First-principles data

| crystal | space group | system | experimental value | theory | calculated band gap [eV] |
|---|---|---|---|---|---|
| Co3Si4 | #12 | - | - | r²SCAN | 0.00 |
| HfZr2TiS6O2 | C2 | - | - | GW (G0W0 from r²SCAN) | 1.89 |
| Sc5Ru4In(110) surface | #123 | 9.1 Å film | - | r²SCAN+D3(BJ)-ATM | 0.00 |
| Y3Fe2B2N3(100) surface | #139 | 5.1 Å film | - | HSE | 0.00 |
| TiHf2PtSe8 | #10 | - | - | N12-SX | 0.54 |
| cubic BaF2 | - | - | band gap 10.5 eV | GGA-PBEsol | 6.83 |
| Y3Pd2Al(110) surface | #123 | 4.9 Å film | - | MS-B86bl | 0.00 |
| SiGe | C2 | (100) surface, 12.3 Å film, hydrogen-capped | Si0.5Ge0.5 (alloy, amorphous): optical gap 1.45 eV (film, hydrogenated a-Si,Ge:H, about 50 at.% Ge, glow discharge, Tauc plot) | HSE | 1.75 |